Computed values

Task: estimate the DFT (PBEsol) result for FeCu₂ (#11) (remark: not the ground state).
Answer: formation enthalpy 0.21 eV/atom

Q: What does HSE06 hybrid DFT give for BaFePtP2 (F222)?
A: The average DOS within approximately ±0.4 eV of the Fermi level is 0.345 states/eV per atom and the maximum site-projected spin moment is 3.194 μ_B.

Task: estimate the HSE06 hybrid DFT result for GeSe₃ (#11) (remark: doubtful).
Answer: computed minimum direct energy gap 0.433 eV

Q: What does DFT (PBEsol) give for Ca₂Ag₇AuP₄ (#6)?
A: The atomic volume is 18.0 Å³/atom.

Q: What does MACE-MPA-0 (machine-learned potential) give for LaFeSi3 (I4mm) (-1.5% uniaxial strain along [110])?
A: The energy relative to the unstrained structure is 1.809 meV per atom and the axial stress under uniaxial loading (tensile positive) is -2.308 GPa.

Q: What does DFT-LDA give for C₆H₁₄P₄O₄Te₂ (#2)?
A: The effective mass of electrons is 0.78 m_e.

Q: What does r2SCAN+D3(BJ) give for FeN₃O₃Br (#186)?
A: The computed energy gap is 1.58 eV.

Q: What does r2SCAN meta-GGA give for Sc₄GaC₂Bi (#187)?
A: The stiffness matrix element C33 is 179.3 GPa, the stiffness matrix element C44 is 49.97 GPa, the Poisson's ratio ν_H in the Hill approximation is 0.238, the longitudinal sound speed in the polycrystalline material is 5.641 km s⁻¹, the transverse sound velocity v_t of the polycrystalline aggregate is 3.309 km s⁻¹ and the θ_D from the mean sound velocity is 416.6 K.

Task: estimate the HSE06 hybrid DFT result for RaCrS₂ (#129).
Answer: magnetic moment per atom 1.00 μB per atom

Task: estimate the DFT (PBEsol) result for PuCd₃ (#221) (remark: not the ground state).
Answer: density ρ 10.04 g/cm³, average nearest-neighbor distance 3.239 Å, unit-cell parameter a 4.581 Å and average nearest-neighbor distance at the 12-coordinate Cd site 3.239 Å

Q: What does SevenNet-l3i5 (machine-learned potential) give for Ba₃CaAg₄Se₂Te₂F₄ (#107) ((001) biaxial strain, ε = +2.4%)?
A: The atomic volume is 23.9 Å³/atom.

Q: What does DFT-LDA give for KZnSbBr₂Cl₄ (#5) (remark: doubtful: it includes the strain energy of another functional's geometry)?
A: The formation enthalpy is -1.48 eV/atom.

Q: What does r2SCAN meta-GGA give for Sn₂Ta₂O₇ (#12) ((001) biaxial strain, ε = +3%)?
A: The unit-cell parameter a is 8.390 Å, the lattice parameter b is 7.095 Å, the length of lattice vector c is 5.336 Å, the density ρ is 7.453 g/cm³, the average nearest-neighbor distance is 1.947 Å and the minimum first-shell distance around Ta is 1.868 Å.
In the lab, unstrained Sn2Ta2O7 (sukulaite, Fd-3m) shows a density of 8.33 g/cm³ (synthetic).

Q: What does r2SCAN meta-GGA give for ZnO (P63mc)?
A: The computed energy gap is 1.15 eV.
When ZnO (phase not stated) is measured, the band gap is 3.37 eV (bulk literature value).

Task: estimate the DFT-LDA result for wurtzite CdS.
Answer: atomic volume 24.1 Å³/atom
Experiment gives it a volume of 25.12 Å³/atom (diffraction).

Task: estimate the DFT-LDA result for ordered ScTe₀.₅S₀.₅ (#160) (remark: doubtful: the k-mesh, or the interpolation on it, may be too coarse).
Answer: average DOS within approximately ±0.2 eV of the Fermi level 0.247 states/eV per atom and Fermi velocity averaged over the Fermi surface 2.744 10⁵ m/s

Q: What does rMS-RPBEl give for MoZrTi2O8 (P422)?
A: The magnetic moment per atom is 0.17 μB per atom.

Q: What does DFT (PBEsol) give for ZrSiC₂ (#26)?
A: The atomic volume is 12.7 Å³/atom.

Task: estimate the SG4 result for Ag₃BiSe₄ (#215).
Answer: lowest q = 0 optical phonon frequency ν_opt (minus sign if imaginary) 19.29 cm-1

Task: estimate the r2SCAN meta-GGA result for Cr2B (Fddd) (+4.5% uniaxial strain along [100], other dimensions held).
Answer: average nearest-neighbor distance 2.173 Å, minimum first-shell distance around B 2.127 Å and maximum first-shell bond length around boron 2.275 Å

Q: What does HSE06 hybrid DFT give for AgCoRhF₆ (#149)?
A: The computed energy gap is 3.48 eV.

Task: estimate the HSE12s result for Pt₄Ni₃ (#146) (in the ferromagnetic phase).
Answer: magnetic moment per atom 0.75 μB per atom

Q: What does HSE06 hybrid DFT give for HfTi₂N (#65)?
A: The computed energy gap is 0.00 eV.

Q: What does DFT (PBEsol) give for RuF₂Cl₂ (#65) (remark: not the ground state)?
A: The computed energy gap is 0.26 eV.

Task: estimate the HSE06 hybrid DFT result for MgCdTeSe (P4/mmm).
Answer: average DOS within approximately ±0.2 eV of the Fermi level 0.034 states/eV per atom

Task: estimate the DFT (PBEsol) result for Ba₃NiO₄ (#167) ((0001) biaxial strain, ε = -0.5%).
Answer: unit-cell parameter a 7.700 Å, length of lattice vector c 16.57 Å, density ρ 6.263 g/cm³, average nearest-neighbor distance 2.251 Å, minimum first-shell distance around O 1.810 Å and maximum first-shell bond length around oxygen 2.697 Å

Q: What does optB86b-vdW give for Pb₂HgSnS₄ (#166) (remark: doubtful: it includes the strain energy of another functional's geometry)?
A: The formation enthalpy is -0.50 eV/atom.

Task: estimate the DFT (PBEsol) result for ZrSnSe2S2 (P-4) (at 4.5 GPa).
Answer: effective mass of electrons 0.47 m_e

Task: estimate the DFT (PBEsol) result for BeCd₃S₄ (#121).
Answer: formation enthalpy -0.73 eV/atom

Task: estimate the OFR2 result for Lu2N (P63mc).
Answer: average DOS within approximately ±0.2 eV of the Fermi level 0.669 states/eV per atom

Task: estimate the HISS result for D022 NbAl3 (I4/mmm) (-2% biaxial strain in the (110) plane).
Answer: average DOS within approximately ±0.2 eV of the Fermi level 0.108 states/eV per atom, energy relative to the unstrained structure 15.23 meV per atom and mean in-plane stress σ_∥ (positive = tensile) -8.161 GPa

Task: estimate the HSE06+D3 result for C₄H₈N₂O₃ (#4).
Answer: minimum first-shell distance around O 1.245 Å and maximum first-shell bond length around oxygen 1.262 Å